At the r2SCAN+rVV10 level, BaAl2Ge2 (Pnma, #62) shows a spin polarisation of the current, negative for the minority spin of 0.00 %, a root-mean-square Fermi velocity of 3.39 10⁵ m/s, a lowest plasma frequency of any direction of 0.50 eV, a resistivity times mean free path of 236.3 10⁻¹⁶ Ω m², a resistivity times mean free path, along the best axis of 138.8 10⁻¹⁶ Ω m² and a resistivity times mean free path, along the worst axis of 543.9 10⁻¹⁶ Ω m².
At the r2SCAN+rVV10 level, AgMg2AlSe4 (I-42m, #121) shows a density of 4.13 g/cm³, an energy above competing phases of 7 meV/atom and a cohesive energy of 3.75 eV/atom.
At the r2SCAN+rVV10 level, V2Si2O7 (P-1) shows a largest atomic moment of 1.52 μB, a magnetisation of 0.00 T and a lead of parallel spins over the best other order of -5 meV per magnetic atom.
According to HSE, Nd3SbO3 (C2/m, #12) (remark: 4f levels left out) has a calculated least direct gap of 1.46 eV and a calculated band gap with spin-orbit coupling of 1.12 eV.
According to r²SCAN, PaRu2Ga (P4/mmm) has a shear modulus of 52 GPa and a Young's modulus of 144 GPa.
According to HSE, ZnAlAsSe (R3m, #160) has a calculated band gap of 2.47 eV.
At the HSE level, NaSn3SbTe5 (R3m) shows a formation energy of -0.36 eV per atom.
At the HSE06+D3 level, BiAsSe3 (Pnma) shows a calculated band gap of 1.06 eV.
When CaTiO3 (Pnma) is measured, the thermal conductivity is 4 W/(m K) (295 K). At the GGA-PBEsol level, orthorhombic CaTiO3 (Pnma) (temperature: 300) shows a lattice thermal conductivity in its best direction at 300 K by the Boltzmann equation in PBEsol of 3.50 W/(m K), a mean lattice thermal conductivity with one isotope of each element at 300 K by the Boltzmann equation in PBEsol of 3.29 W/(m K), a share of the heat-carrying phonons' scattering that is by four-phonon collisions at 300 K by the Boltzmann equation in PBEsol of 18.9 %, a free path beyond which half of the heat is carried at 300 K by the Boltzmann equation in PBEsol of 1.8 nm, a lattice thermal conductivity along a at 300 K by the Boltzmann equation in PBEsol of 3.50 W/(m K) and a lattice thermal conductivity along b at 300 K by the Boltzmann equation in PBEsol of 3.14 W/(m K).
At the r²SCAN level, HfZr2C2 (C2/c, #15) shows a volume of 15.5 Å³ per atom.
At the r2SCAN+rVV10 level, SrCaCd (P4/nmm, #129) shows a formation energy of -0.24 eV per atom.
At the HSE level, Li2Si2O5 (Ccc2, #37) shows a magnetic moment of 0.00 μB per atom.
According to HSE, Zn2GaO2N (Cmc2_1, #36) has a formation energy of -1.21 eV per atom.
According to r²SCAN, Ti6IrGa (Pm-3, #200) has a spin polarisation of the current, negative for the minority spin of 21 %, a lowest plasma frequency of any direction of 2.55 eV, a highest plasma frequency of any direction of 2.55 eV, a resistivity times mean free path of 20.7 10⁻¹⁶ Ω m², a resistivity times mean free path, along the best axis of 20.7 10⁻¹⁶ Ω m² and a resistivity times mean free path, along the worst axis of 20.7 10⁻¹⁶ Ω m².
At the r2SCAN+U level, NdCu3Fe4O12 (Im-3) (gap: HSE06, wavelength: 589, thickness: 50) (remark: 4f levels left out) shows a calculated Kane energy of the transition across the least direct gap of 0.21 eV.
At the HSE level, RbNTeO3F4 (P-1, #2) shows a formation energy of -1.59 eV per atom.